| formula | symmetry | case | theory | remark | result | experimental value |
|---|---|---|---|---|---|---|
| KNaNb2O6 | R3 | - | LAK | doubtful: it includes the strain energy of another functional's geometry | alloy formation enthalpy from the R3c parent compounds NaNbO3 and KNbO3 19.55 meV/atom | - |
| Pb2SSe | P4/mmm | (110) surface, 9.0 Å film | r2SCAN meta-GGA | - | theoretical lowest direct bandgap 1.024 eV | bulk PbS0.5Se0.5 (alloy, Fm-3m): band gap = 0.33 eV (300 K) |
| hexagonal Lu2O3 | - | - | r2SCAN+D3(BJ) | - | theoretical lowest direct bandgap 4.751 eV | Lu2O3 (cubic, Ia-3): band gap = 5.8 eV |
| ZnCdAs2S6 | C2, #5 | - | rev-vdW-DF2 | - | mean atomic volume 22 Å^3/atom | - |
| zincblende CdTe (110) surface | F-43m, #216 | 11.3 Å thick film | DFT (PBE) | - | theoretical energy gap 1.2 eV | bulk CdTe (F-43m): band gap = 1.45 eV (298 K) |
| Sn2GeSSe5 | Cm, #8 | nanosheet, 3 monolayers | HSE06@PBE | doubtful | electron affinity (EA) 5.4 eV | - |
| Ge2ScGaTe5 | P3m1, #156 | - | DFT-LDA | - | mean atomic volume 27 Å^3/atom | - |
| B1 CdS (110) surface | - | 17.2 Å thick film | DFT (PBEsol) | - | γ_surf 0.7 J/m^2 | - |
| CdMg4Se5 (11-20) surface | R3m, #160 | 6.4 Å thick film | LAK | - | theoretical energy gap 2.9 eV | - |
| ZnCdMgO3 | P3m1, #156 | neutral Zn-site vacancy, 24-atom supercell, referenced to the pure elements | DFT (PBEsol) | - | formation energy 5.0 eV | - |
| NbTaLiKO6 | R3, #146 | - | SevenNet-0 (machine-learned potential) | - | enthalpy of formation -2.6 eV/atom | - |
| anatase HfO2 | I41/amd | - | WC | - | theoretical width of the largest electronic gap close to E_F 4.354 eV; theoretical highest occupied to lowest unoccupied eigenvalue gap 4.354 eV | HfO2 (phase not stated): band gap = 5.8 eV |
| PtSnS4 | P2/m, #10 | nanosheet, 3 monolayers | HSE06@PBE | - | theoretical energy gap 1.9 eV | - |
| Nb2SrPbO6 (100) surface | I-42m, #121 | 8.6 Å thick film | r2SCAN meta-GGA | - | work function Φ 3.3 eV | - |
| MgCdSe2 | Pmn21 | (010) surface, 8.5 Å film | PBEsol+D3(BJ) | - | ionisation energy 6.2 eV | - |
| YCrO3 | Pnma | (100) surface, 5.6 Å film | r2SCAN meta-GGA | not the ground state; doubtful: it includes the strain energy of another functional's geometry | γ_surf 1.7 J/m^2 | - |
| Co2ZnGe | Fm-3m | (110) surface, 6.0 Å film | DFT (PBE) | - | density of states within about 0.2 eV of the Fermi energy 0.930 states/eV per atom | - |
| wurtzite SiGe (10-10) surface | P63mc, #186 | d_slab = 10.1 Å, hydrogen termination | HSE06@PBE | - | theoretical energy gap 1.5 eV | Si0.5Ge0.5 (alloy, amorphous): optical gap = 1.45 eV (film, hydrogenated a-Si,Ge:H, about 50 at.% Ge, glow discharge, Tauc plot) |
| Cu2SrSb2 (100) surface | P4/nmm, #129 | 6.8 Å thick film | DFT (PBEsol) | - | γ_surf 0.7 J/m^2 | - |
| CdMgTe2 | R3m, #160 | neutral Cd-on-Te antisite (next to 3 Cd and 1 Mg), biaxially strained by -2% in the (0001) plane ({111} in cubic notation), cell of 28 atoms, elemental reference states | r2SCAN meta-GGA | doubtful: it includes the strain energy of another functional's geometry | formation energy 3.6 eV | - |
| TiMoAl6 | C2/m | neutral Mo-on-Al antisite (next to 8 Al, 2 Mo and 2 Ti), 24-atom cell | r2SCAN meta-GGA | - | average outward displacement of the defect's nearest neighbors -0.002 Å; largest atomic shift in the host crystal 0.101 Å | - |
| Sn2Ge2H | - | sheet | rVV10 | - | density of states within about 0.2 eV of the Fermi energy 0.026 states/eV per atom | - |
| rocksalt PbSe | - | - | DFT (PBE) | - | highest zone-center phonon frequency of the computed cell 79.61 1/cm | - |
| AlGaIn2P4 | I-4, #82 | neutral In-site vacancy (site 1 of 2), 32-atom simulation cell | DFT-LDA | doubtful | net spin magnetization integrated over the cell 0.174 μB; maximum site-projected spin moment 0.041 μB | - |
| Ni2CoFe3 (010) surface | C2/m, #12 | 5.4 Å thick film | DFT (PBE) | - | γ_surf 2.3 J/m^2 | - |
| VTi2C2N (110) surface | I4mm, #107 | 8.4 Å thick film | revPBE | doubtful: it includes the strain energy of another functional's geometry | γ_surf 1.1 J/m^2 | - |
| SnCs2I6 double perovskite (111) surface | - | 7.0 Å thick film | DFT (PBE) | - | average nearest-neighbor distance 3.154 Å; distance between the top and bottom atomic planes of the slab 3.377 Å; minimum nearest-neighbour distance 2.916 Å | - |
| In2Zn3S6 | P3m1, #156 | neutral Zn-site vacancy (site 3 of 3), 33-atom supercell, referenced to the pure elements | r2SCAN+D3(BJ) | - | formation energy 2.7 eV | - |
| Ge2SiN4 | Pm, #6 | C on the N site (site 1 of 8), sublattice concentration 1/16 | PBE+D3(BJ) | - | net spin magnetization integrated over the cell 1 μB; maximum site-projected spin moment 0.840 μB | - |
| AlInAs2 | P-3m1, #164 | - | vdW-DF-C09 | - | density of states within about 0.4 eV of the Fermi energy 0.380 states/eV per atom | - |
| Al2GaInN4 | Cm, #8 | neutral Ga-site vacancy (site 1 of 2), 32-atom supercell, referenced to the pure elements | DFT (PBE) | - | formation energy 6.6 eV | - |
| WMoSe4 | P-6m2, #187 | neutral H interstitial defect, 24-atom simulation cell | DFT-LDA | doubtful | net spin magnetization integrated over the cell 0.029 μB; maximum site-projected spin moment 0.004 μB | - |